Simulation summary

Tersoff (force field) run on SiGe (Cm) finished: bulk modulus = 86 GPa
SevenNet-0 (machine-learned potential) run on BaSnO2S (P4/mmm) (remark: without LO-TO splitting) finished: highest zone-center phonon frequency = 431 cm-1
GGA-PBE run on matlockite-type BaFCl (remark: without LO-TO splitting) finished: highest zone-center phonon frequency = 270 cm-1
r²SCAN run on wurtzite CdS, (0001)-plane biaxial strain: +0.75% finished: calculated smallest direct gap = 1.523 eV; vs experiment: unstrained CdS (P63mc): band gap = 2.4 eV (295 K)
GFN1-xTB (tight binding) run on wurtzite GaAs (P63mc) finished: transverse speed of sound in a polycrystal = 2.449 km/s, elastic Debye temperature = 281.1 K; vs experiment: GaAs (F-43m): transverse speed of sound = 3.35 km/s (300 K), Debye temperature = 345 K (calorimetric, low-temperature T^3 limit of the heat capacity)
GGA-PBEsol run on sellaite (MgF₂), (001)-plane biaxial strain: -2.4% finished: volume = 11 Å³/atom; vs experiment: unstrained MgF2 (P42/mnm): volume = 10.73 Å³/atom (diffraction)
GGA-PBEsol run on Ta3VSe10 (Cm) finished: volume = 28 Å³/atom
HSE06@PBE run on LiBr (I4/mmm) finished: calculated band gap = 5.7 eV; vs experiment: LiBr (NaCl structure, Fm-3m): band gap = 7.95 eV
GGA-PBE run on ordered In₀.₅Al₀.₅P₀.₅As₀.₅ (Pmm2) finished: lattice constant a = 4.107 Å, lattice constant b = 4.137 Å, lattice constant c = 5.846 Å, density = 4.140 g/cm³, mean distance to the nearest neighbour = 2.476 Å, shortest distance from In to its first shell of neighbours = 2.577 Å
rVV10 run on ordered Sn₀.₅Ge₀.₅Sb₂Te₄ (R3̄m), +1.6% strain along [112̄0], no Poisson relaxation finished: mean distance to the nearest neighbour = 3.086 Å, shortest distance from Te to its first shell of neighbours = 3.052 Å, longest distance from Te to its first shell of neighbours = 3.269 Å
GGA-PBE run on ordered InSb₀.₂₅As₀.₇₅ (P4̄3m) finished: density = 5.346 g/cm³, mean distance to the nearest neighbour = 2.715 Å, lattice constant a = 6.302 Å, mean distance from the Sb site to its 4 nearest neighbours = 2.815 Å
GGA-PBEsol run on hexagonal LiO, -0.5% [112̄0] uniaxial strain finished: calculated smallest direct gap = 2.113 eV; vs experiment: unstrained LiO (P63/mmc): optical gap = 3.0 eV (powder, 295 K, UV/Vis diffuse reflectance)
PET-OMAD-S (machine-learned potential) run on K2PbClF6 (Fm-3m), at 2 GPa finished: volume = 19 Å³/atom
PBE+U run on K4Zr3V2O12 (P-3m1) finished: lattice constant a = 5.717 Å, lattice constant c = 10.47 Å
PBE+D3 run on Rb₆BiAs (P4/mmm), 1.5 GPa finished: mean electron effective mass = 0.10 m_e
GGA-PBEsol run on YScB₄N₆ (Cm) finished: formation energy = -1.3 eV/atom